TiAlC$_2$ (space group P4/mmm, no. 123) by r2SCAN (remark: without LO-TO splitting) -> highest-frequency Γ mode without LO–TO splitting 605 cm^-1
hexagonal-diamond Ge (space group P63/mmc), -2.4% biaxial strain in the (10-10) plane by PBEsol (remark: doubtful: the k-mesh, or the interpolation on it, may be too coarse; without LO-TO splitting) -> highest-frequency Γ mode without LO–TO splitting 298 cm^-1 [measured: unstrained Ge (4-layer polytype, P63/mmc): highest zone-centre phonon 299 cm⁻¹ (powder, Raman)]
InAlPAs (space group Pmm2) by PBEsol (remark: without LO-TO splitting) -> highest-frequency Γ mode without LO–TO splitting 399 cm^-1
SiGe (space group R3m), +1% biaxial strain in the (0001) plane by PBEsol (remark: without LO-TO splitting) -> highest-frequency Γ mode without LO–TO splitting 450 cm^-1 [measured: Si0.5Ge0.5 (diamond-type random alloy, Fd-3m): highest zone-centre phonon 490 cm⁻¹ (film, 300 K, Raman scattering)]
FeSi-type RuSi by PBE (remark: without LO-TO splitting) -> highest-frequency Γ mode without LO–TO splitting 432 cm^-1
CdPbTe$_2$ (space group P3m1, no. 156) by LDA (remark: without LO-TO splitting) -> highest-frequency Γ mode without LO–TO splitting 156 cm^-1
IrOS (space group P3m1, no. 156) by rev-vdW-DF2 (remark: without LO-TO splitting) -> highest-frequency Γ mode without LO–TO splitting 403 cm^-1
wurtzite CdSe (space group P63mc), -2% uniaxial strain along [0001] by PET-OMat-S (machine-learned potential) (remark: without LO-TO splitting) -> highest-frequency Γ mode without LO–TO splitting 179 cm^-1
stannite-type CuZn$_2$InSe$_4$, at 2 GPa by PBE (remark: without LO-TO splitting) -> highest-frequency Γ mode without LO–TO splitting 219 cm^-1
SnPb$_4$SSe$_4$ (space group C2/m, no. 12) by PET-OMat-S (machine-learned potential) (remark: without LO-TO splitting) -> highest-frequency Γ mode without LO–TO splitting 170 cm^-1
CdVO3 (space group P4mm), on the lattice of PbVO3 by MACE-MPA-0 (machine-learned potential) (remark: without LO-TO splitting) -> highest-frequency Γ mode without LO–TO splitting 834 cm^-1
Zr$_3$Ag (space group Pm-3m, no. 221) by EAM (force field) (remark: without LO-TO splitting) -> highest-frequency Γ mode without LO–TO splitting 198 cm^-1
Bi$_2$Te$_2$S (space group R-3m, no. 166) by r²SCAN+rVV10 (remark: without LO-TO splitting) -> highest-frequency Γ mode without LO–TO splitting 202 cm^-1
TiCo$_3$Al$_2$ (space group P-3m1, no. 164) by PET-OMat-S (machine-learned potential) (remark: without LO-TO splitting) -> highest-frequency Γ mode without LO–TO splitting 341 cm^-1
Bi$_2$S$_3$ (space group R-3m, no. 166), +1.5% (0001) biaxial strain, out-of-plane dimension fixed by optB88-vdW (remark: without LO-TO splitting) -> highest-frequency Γ mode without LO–TO splitting 242 cm^-1
GeC (space group P-6m2, no. 187) by rev-vdW-DF2 (remark: without LO-TO splitting) -> highest-frequency Γ mode without LO–TO splitting 842 cm^-1